Computed values

compound & space group & system & measured & theory & remark & maximum local spin moment [μB] \\
\hline
WVO4 & Cmmm, #65 & antiferromagnetic order between adjacent (001) planes & - & HSE06 & - & 1.473 \\
SrMnO3 & C2221 & -1.5% biaxial strain in the (001) plane & SrMnO3 (C2221): ordered moment = 2.27 μB (for Mn, at a low temperature, by neutron diffraction, on a powder) & PBE & not the ground state & 2.744 \\
Y2CoAsO7 & Imma, #74 & - & - & r²SCAN & - & 2.990 \\
Ba2NaOsO6 & Fm-3m, #225 & - & - & HSE06 & - & 0.498 \\
Lu2Mn3Co4C3 & P6/mmm, #191 & - & - & PBE & - & 1.770 \\
CdMnCl4 & - & atomically thin sheet & - & PBEsol & - & 4.325 \\
Y8CoIn3 & P63mc, #186 & - & - & PBE & - & 0.000 \\
RbPdFeF5 & Imma & - & - & PBE+U & - & 3.790 \\